First-principles data

N8NbTi7 in C2/m, #12 was studied in GGA-PBEsol, where its formation energy from the elements equals -1.83 eV per atom.
kutnohorite C2CaMnO6 was studied in r²SCAN, where its cell volume per atom equals 11.2 Å³ per atom.
Within HSE, an isolated sheet of BaSb2Te4 (using the PbSb2Te4 cell parameters) is found to have a theoretical bandgap of 1.36 eV.
Within GGA-PBE, PbSiSn2 in R3m, #160 (using the Sn2GeSi cell parameters) is found to have a density of states N(E) averaged over approximately EF ± 0.2 eV of 0.129 states/eV per atom.
Within DFT-LDA, NiPt2Rh in P3m1, #156 (remark: doubtful: it includes the strain energy of another functional's geometry) is found to have a formation energy from the elements of 0.10 eV per atom.
As measured, Se (P3121) has a band gap of 1.74 eV (hexagonal, 300 K, direct). Within HSE, Se in P3121, #152 is found to have a theoretical bandgap of 1.10 eV.
When HfSiO4 (I41/amd) is measured, the formation enthalpy is -2050 kJ/mol, or -3.542 eV/atom (powder, 298 K, drop solution calorimetry). Within MACE-MPA-0 (machine-learned potential), HfSiO4 in Ima2 is found to have a formation energy from the elements of -3.15 eV per atom.
Within PET-OMAD-S (machine-learned potential), ordered GaSn0.75Ge0.25 in I-42m, #121 is found to have a cell volume per atom of 21.5 Å³ per atom.